Calculated properties

FeRbTe₂ (#12) / r²SCAN+rVV10 / largest site-resolved magnetic moment 3.31 μB / volume magnetization μ_0M 0.00 T / lowest energy among non-FM spin configurations, referenced to FM -357 meV per magnetic atom
FeCsBr₄ (#88) / r²SCAN+rVV10 / largest site-resolved magnetic moment 3.78 μB / volume magnetization μ_0M 0.00 T / lowest energy among non-FM spin configurations, referenced to FM -4 meV per magnetic atom
V₂CN (#166) / r²SCAN / largest site-resolved magnetic moment 0.43 μB / volume magnetization μ_0M 0.00 T / absolute DOS spin polarization at E_F 0.0 % / lowest energy among non-FM spin configurations, referenced to FM -4 meV per magnetic atom
Ga₂Co (#123) / r²SCAN / largest site-resolved magnetic moment 0.07 μB / volume magnetization μ_0M 0.02 T / absolute DOS spin polarization at E_F 4 %
MgMn2N2 (P42/nmc) / r²SCAN / largest site-resolved magnetic moment 3.27 μB / volume magnetization μ_0M 0.00 T / lowest energy among non-FM spin configurations, referenced to FM -782 meV per magnetic atom
Co₃Mn₃B₂ (#38) / r²SCAN / largest site-resolved magnetic moment 3.39 μB / volume magnetization μ_0M 1.99 T / absolute DOS spin polarization at E_F 1 % / lowest energy among non-FM spin configurations, referenced to FM 40 meV per magnetic atom
FeSr₂SbO₆ (#14) / r²SCAN+U / largest site-resolved magnetic moment 3.89 μB / volume magnetization μ_0M 0.00 T / lowest energy among non-FM spin configurations, referenced to FM -216 meV per magnetic atom
iron trifluoride (FeF₃) (#71) / r²SCAN+U / largest site-resolved magnetic moment 3.83 μB / volume magnetization μ_0M 0.00 T / lowest energy among non-FM spin configurations, referenced to FM -10 meV per magnetic atom [observed: FeF3 (Fd-3m): ordered moment 3.32 μB (for Fe, by neutron scattering); FeF3 (R-3c): saturation magnetisation 0.004 T (300 K)]
CrBaSe₃ (#2) / r²SCAN+rVV10 / largest site-resolved magnetic moment 2.87 μB / volume magnetization μ_0M 0.00 T / lowest energy among non-FM spin configurations, referenced to FM -1 meV per magnetic atom
TiCrS₂ (#164) / PBE / largest site-resolved magnetic moment 2.72 μB / volume magnetization μ_0M 0.00 T / absolute DOS spin polarization at E_F 0.0 % / lowest energy among non-FM spin configurations, referenced to FM -62 meV per magnetic atom
VFeCaO₅ (#15) / r²SCAN+U / largest site-resolved magnetic moment 3.81 μB / volume magnetization μ_0M 0.00 T / lowest energy among non-FM spin configurations, referenced to FM -157 meV per magnetic atom
ArFeF₄ (#14) / r²SCAN+U / largest site-resolved magnetic moment 3.19 μB / volume magnetization μ_0M 0.00 T / lowest energy among non-FM spin configurations, referenced to FM -16.9 meV per magnetic atom